orthorhombic ZrCaO3 [Pnma, No. 62] was studied in HSE06, where its calculated widest DOS gap near the Fermi level E_F equals 5.674 eV and its calculated E_LUMO − E_HOMO equals 5.674 eV. BeCuS2 [P-4m2] was studied in LDA, where its DOS within ~0.4 eV of E_F equals 0.480 states/eV per atom. Within MS-PBEl, vanadium on the Ge site in A15 Nb3Ge [Pm-3n, No. 223] (1 in every 8 substituted) (remark: doubtful: it includes the strain energy of another functional's geometry) is found to have an energy of substitution of 0.85 eV. LaNiCu2 [R3m] was studied in PBEsol, where its ΔE_f equals -0.18 eV per atom. Within r2SCAN, monoclinic Ag2RhCa8(110) [C2/m, No. 12] (film thickness 10.0 Å) is found to have a DOS within ~0.2 eV of E_F of 0.757 states/eV per atom. Within r2SCAN, Cd substituting for Ga in Ca2Pd3GaGe4 [P-4m2] (1 in 4) is found to have a DOS within ~0.4 eV of E_F of 0.377 states/eV per atom. Within HISS, the (110) surface of ZnInSn [F-43m] (13.9 Å film) (remark: doubtful: it includes the strain energy of another functional's geometry) is found to have a surface energy per unit area of 0.47 J/m2. monoclinic Sr4As3PF4 [Cm, No. 8] was studied in r2SCAN, where its mass density equals 4.637 g/cm3, its nearest-neighbor distance averaged over all atoms equals 2.446 angstrom, its unit cell dimension a equals 8.486 angstrom, its length of lattice vector b equals 8.273 angstrom, its cell length c equals 7.275 angstrom and its β (conventional cell) equals 107.0 deg. A neutral Ga vacancy in In3GaSe4 [R3m] (32-atom cell) was studied in rVV10, where its highest spin moment of any atom equals 0.102 μB. Within HSE06, the (001) surface of Ca4LaSe5 [I4/mmm] (14.8 Å film) is found to have a calculated band-gap energy of 0.00 eV. monoclinic Y5CaSe6 [C2/m, No. 12] was studied in PBEsol, where its mean atomic volume equals 23.2 A^3/atom. Ga2Al3N5 [I-4m2] was studied in HISS, where its calculated widest DOS gap near the Fermi level E_F equals 5.053 eV and its calculated E_LUMO − E_HOMO equals 5.053 eV. Experimentally, Ga2Al3N5 (alloy, P63mc) has a band gap of 5.0 eV (film, 10 K, band-edge photoluminescence peak). tetragonal PdCa3Ba(100) [I4mm, No. 107] (film thickness 11.4 Å) was studied in r2SCAN, where its surface energy per unit area equals 0.47 J/m2. Cu substituting for Zn in BaYZn2Ge2 [P63/mmc] (1 in 12) was studied in r2SCAN, where its unit cell dimension a equals 4.262 angstrom, its cell length c equals 17.93 angstrom, its average distance from the dopant site to its 3 nearest neighbors equals 2.437 angstrom and its change in average atomic volume equals -0.498 %. The (010) surface of CdTe [Pnma] (9.5 Å film) was studied in PBEsol, where its surface energy per unit area equals 0.21 J/m2. Within r2SCAN, tetragonal Ru4CrTi3(110) [P4/mmm, No. 123] (film thickness 6.4 Å) is found to have a DOS within ~0.2 eV of E_F of 0.822 states/eV per atom and a highest spin moment of any atom of 3.256 μB. orthorhombic Ca2SrTe3(010) [Immm, No. 71] (film thickness 6.4 Å) was studied in r2SCAN+D3(BJ)-ATM, where its EA equals 2.56 eV. monoclinic Ge2SnF8 [C2/m, No. 12] was studied in r2SCAN+rVV10, where its calculated band-gap energy equals 3.71 eV. Within HSE06, the (001) surface of TiPd2 [I4/mmm] (12.9 Å film) (remark: doubtful: it includes the strain energy of another functional's geometry) is found to have a surface energy per unit area of 1.71 J/m2. Within PBEsol, hexagonal CoZrC(10-10) [P-62m, No. 189] (film thickness 5.1 Å) (remark: doubtful) is found to have a spin polarization near E_F of 6.82 %. Within r2SCAN, tetragonal AlFe2Cr(110) [P4/mmm, No. 123] (film thickness 5.9 Å) (remark: doubtful: the run may have ended in a false, metastable or unconverged electronic or spin state) is found to have a DOS within ~0.2 eV of E_F of 0.728 states/eV per atom, a spin polarization near E_F of -22.17 % and a highest spin moment of any atom of 3.711 μB. A neutral Ga-on-Al antisite (13-fold site) in RuGa2Al6 [P31m] (27-atom cell) was studied in PBEsol, where its DOS within ~0.4 eV of E_F equals 0.287 states/eV per atom. Mn on the Si site in X1-Lu2SiO5 (1 in every 4 substituted) was studied in r2SCAN, where its net magnetic moment of the simulation cell (spin only) equals 3 μB and its highest spin moment of any atom equals 2.384 μB. Ag on the Cu site (site 2 of 4) in monoclinic GaCu8Y3 [Cm, No. 8] (1 in every 24 substituted) was studied in PBEsol, where its energy of substitution equals 0.14 eV.